First-principles data

Calculations on VCu3 in P63/mmc, No. 194 with DFT (PBEsol) yield a volume of 12 Å³/atom.
Calculations on PbZn2O3 in Immm with BLYP (remark: doubtful: it includes the strain energy of another functional's geometry) yield an E_form of -1.2 eV per atom.
Calculations on TiVCr2N4 in Pmmm, No. 47 with PET-OMat-S (machine-learned potential) yield a bulk modulus B of 245 GPa.
Calculations on GeZrO3 in Pm-3m, No. 221 with DFT (PBEsol) yield a theoretical lowest direct band-gap energy E_dir of 1.796 eV.
With DD-RSH-CAM, we obtain for C10H8N2O2S in P-1, No. 2 a theoretical lowest direct band-gap energy E_dir of 4.996 eV.
Calculations on ordered Cs0.75Na0.25O2 in C2/m, No. 12 with DFT (PBEsol) yield a bulk modulus B of 24 GPa.
Calculations on CrAu2 in I4/mmm (+2.4% uniaxial strain along [001], other dimensions held) with DFT (PBEsol) yield a theoretical VBM–CBM gap of 0.0 eV.
Calculations on Os4Al in I4/m, No. 87 with r2SCAN meta-GGA yield a D(E) averaged from about 0.2 eV below to about 0.2 eV above E_F of 0.875 states/eV per atom.
Calculations on CrNiF6 in R-3, No. 148 with GAM yield a volume of 12 Å³/atom.
With PBEsol+DMFT, we obtain for TiSi in P4/mmm a largest persistent d-electron local moment in the paramagnet of 0.075 μB, a largest unscreened (instantaneous) d-shell local moment of 1.616 μB and a mass enhancement factor of 1.137.
With rev-vdW-DF2, we obtain for SrAl2SnO6 in P-3m1, No. 164 an E_form of -2.6 eV per atom.
Calculations on In2Te2S3 in C2/m with PBEsol+D3 (remark: doubtful: it relaxed to a cell whose proportions differ from the given one's by over 8%) yield a volume of 26 Å³/atom.
With r2SCAN meta-GGA, we obtain for ordered SnHg0.5Zn0.5S2 in Cm, No. 8 an E_form of -0.4 eV per atom.
Calculations on Rh2BiAsS2 in P21 with DD-RSH-CAM yield a theoretical VBM–CBM gap of 0.9 eV.
With HSE06 hybrid DFT, we obtain for SbPTe2S4 in P1, No. 1 (at the lattice parameters of AsPTe2S4) a theoretical lowest direct band-gap energy E_dir of 1.405 eV.
Calculations on LiAg2TaSe4 in P-42m, No. 111 with DFT (PBEsol) yield a single-crystal elastic constant C13 of 4.37 GPa, a single-crystal elastic constant C33 of 28.02 GPa, a single-crystal elastic constant C44 of 3.34 GPa and a VRH Poisson's ratio of 0.300.
Calculations on GdCoPbSi2 in Aem2, No. 39 with DFT (PBEsol) yield a D(E) averaged from about 0.4 eV below to about 0.4 eV above E_F of 0.540 states/eV per atom, an electron spin polarization in an energy window around E_F of -26.81 %, a maximum local spin moment of 6.916 μB and an energy per atom referenced to the I4mm atomic arrangement of -48.34 meV atom⁻¹.
With r2SCAN meta-GGA, we obtain for Bi2Se3 in P-3m1, No. 164 (remark: doubtful: it includes the strain energy of another functional's geometry) an E_form of -0.4 eV per atom. In the lab, Bi2Se3 (R-3m) shows a formation enthalpy of -33.45 kcal/mol (298 K, thermochemical measurement).
With DFT (PBEsol), we obtain for tetragonal WO3 in P4/ncc, No. 130 (uniaxial strain ε = +1.2% along [100]) a unit-cell edge length c of 7.809 angstrom, a density ρ of 6.889 g/cm^3, a mean nearest-neighbour distance of 1.839 angstrom, a shortest bond length from W to its first coordination sphere of 1.775 angstrom, a longest W–neighbour distance in the first coordination sphere of 2.130 angstrom and an average transverse strain of -0.457 %. As measured, unstrained WO3 (P21/c) has a density of 7.16 g/cm³. As measured, unstrained WO3 (P4/ncc) has a = 5.288, c = 7.863 Å (diffraction).
With DFT (PBEsol), we obtain for RbSrSb in P63/mmc, No. 194 (at the lattice parameters of KSrSb) a bulk modulus B of 31 GPa.
Calculations on Hf2Sn3S6Se4 in P3m1, No. 156 (at 2 GPa) with SCAN+rVV10 yield a volume of 23 Å³/atom.
With r2SCAN meta-GGA, we obtain for Sr6Ca6SnSi5 in P-6, No. 174 (+1.5% biaxial strain in (0001), no Poisson relaxation) an E_strained − E_unstrained of 3.607 meV atom⁻¹ and an average in-plane stress (tensile positive) of 1.285 GPa.
Calculations on Al3N2As in Cmc21, No. 36 with HSE06+BSE yield a n at 589 nm including e–h interaction of 2.906.
With HSE06 hybrid DFT, we obtain for ZrCo2Al in P4/mmm (P4/mmm order with 67% unlike pairs) a D(E) averaged from about 0.4 eV below to about 0.4 eV above E_F of 0.241 states/eV per atom, an electron spin polarization in an energy window around E_F of 55.34 % and a maximum local spin moment of 1.140 μB.